Crystal; Space group; System; Functional; Remark; Result; expt.
ilmenite-type magnesium metasilicate; -; (0001) plane strained biaxially by +3%, remaining dimensions unchanged; MACE-MPA-0 (machine-learned potential); without LO-TO splitting; ω_max(Γ) 712 cm^-1; unstrained MgSiO3 (R-3): highest zone-centre phonon 802 cm⁻¹ (powder, 293 K, Raman spectroscopy)
TiVMnRu; No. 99; -; PET-OMat-S (machine-learned potential); -; heat of formation -0.44 eV atom⁻¹; -
In2GaAs3; No. 44; in the In2GaP3 lattice; PET-MAD-S 1.6 (machine-learned potential); without LO-TO splitting; ω_max(Γ) 287 cm^-1; -
MoAg; No. 166; in the MoCu lattice; PW91; -; "density of states N(E) averaged over approximately EF ± 0.2 eV 0.681 states/eV per atom; average vF 6.482 10⁵ m/s"; -